Calculated properties

VMn (Imma) by GGA-PBEsol → average volume per atom 11.5 Å3/atom; vs expt.: VMn (Pm-3m): volume = 12.19 Å³/atom (diffraction)
Ti$_{2}$MoGe$_{6}$ (C222) by r²SCAN → average volume per atom 15.5 Å3/atom
ZrSnPt$_{2}$Se$_{8}$ (P1), under biaxial strain of -1% in the (001) plane by r2SCAN+rVV10 → average volume per atom 23.6 Å3/atom
Mn$_{3}$Sn (Pm$\bar{3}$m) by GGA-PBEsol (remark: not the ground state) → average volume per atom 13.4 Å3/atom; vs expt.: Mn3Sn (P63/mmc): volume = 15.77 Å³/atom (diffraction)